Calculated properties

According to PBEsol+DMFT, YCrFeCoC [Pmmm] has a theoretical bandgap energy of 0.00 eV. According to HSEsol, MoInO4 [Cmmm] has a theoretical bandgap energy of 1.87 eV. At the MN15-L level, Sc4In3N7 [I4mm] shows a theoretical bandgap energy of 0.74 eV. At the SOGGA level, KFeO3 [R-3] shows a theoretical bandgap energy of 0.72 eV. According to PBE0, C2H6Se6 [P21/c] has a theoretical bandgap energy of 2.03 eV. According to mTASK, ordered MgSb0.5As1.5 [Cmc21] (under an applied pressure of 1 GPa) has a theoretical bandgap energy of 1.38 eV. According to rev-vdW-DF2, SnMoS4 [Pmma] (+1.6% biaxial strain in the (010) plane) has a theoretical bandgap energy of 0.00 eV. At the HSE06 level, MoPd5 [Cmmm] shows a theoretical bandgap energy of 0.00 eV. At the rSCAN level, TlCdCrBr6 [P312] (fixed TlCdCrCl6 cell) shows a theoretical bandgap energy of 1.33 eV. According to HSE06, TlAgCdS2 [P2/c] (fixed KAgCdS2 cell) has a theoretical bandgap energy of 2.31 eV. At the LDA (VWN) level, MgFe2B2 [I4/mmm] (remark: not the ground state) shows a theoretical bandgap energy of 0.00 eV. According to PBEsol0, C8H6O4 [P-1] (at 4 GPa) has a theoretical bandgap energy of 4.10 eV. At the DD-r2SCANH level, CaInGaTe4 [I-4] shows a theoretical bandgap energy of 1.38 eV. According to HSE06, Ag2ZnI4 [Aem2] has a theoretical bandgap energy of 2.47 eV. According to PBEsol, MnNi5Fe2 [I4/mmm] (-2% isotropic strain within the (001) plane) has a theoretical bandgap energy of 0.00 eV. According to r2SCAN+D3(BJ), C10H12P2O4 [P-1] has a theoretical bandgap energy of 3.94 eV. At the PBEsol level, Ru2B3 [P63/mmc] (-1% isotropic strain within the (11-20) plane) shows a theoretical bandgap energy of 0.00 eV. At the M06-SX level, CuHgAlTe3 [Cm] shows a theoretical bandgap energy of 1.29 eV. At the r2SCAN level, Zr3Ti3N [P1] shows a theoretical bandgap energy of 0.00 eV. According to r2SCAN, MgCuAgZn6 [Cm] (-0.75% isotropic strain within the (010) plane) has a theoretical bandgap energy of 0.00 eV. According to HSE06, Hf4Ta4Ti7Mn [P-43m] has a theoretical bandgap energy of 0.00 eV. In the lab, unstrained CaMoO4 (I41/a) shows a band gap of 4.76 eV (single crystal, optical absorption edge). According to HSE06, scheelite-type CaMoO4 [I41/a] (under +4.5% shear between [110] and [001]) has a theoretical bandgap energy of 5.04 eV. At the evGW0@PBEsol level, Sr2ZrTiO6 [P4/mmm] (on the lattice of Ba2ZrTiO6) shows a theoretical bandgap energy of 3.93 eV. According to LDA, NaIBr [Cm] has a theoretical bandgap energy of 1.14 eV. At the AM05 level, In2ScBN4 [R3m] shows a theoretical bandgap energy of 0.88 eV. According to evGW0@r2SCAN, Ba3Sc2Bi4 [C2/m] (-0.75% isotropic strain within the (100) plane) (remark: doubtful: the step to a band edge, which was taken from another method's bands, may not hold here) has a theoretical bandgap energy of 1.02 eV. At the HSE12s level, Cs2CaSnO4 [P1] shows a theoretical bandgap energy of 3.88 eV. According to HISS, Ti6CO2 [P-31m] has a theoretical bandgap energy of 0.00 eV. When SnSe (Pnma) is measured, the band gap is 0.9 eV (approximate). At the SCAN+rVV10 level, SnSe [Pm-3m] shows a theoretical bandgap energy of 0.00 eV. At the PBEsol+SOC level, GdPd2Ga3 [P6/mmm] shows a theoretical bandgap energy of 0.00 eV. At the r2SCAN0 level, BaCuPTe4 [I-4] shows a theoretical bandgap energy of 1.65 eV. According to MVS, Al2Ti2O7 [C2/c] (under uniaxial strain of +0.75% in the [001] direction) has a theoretical bandgap energy of 4.19 eV.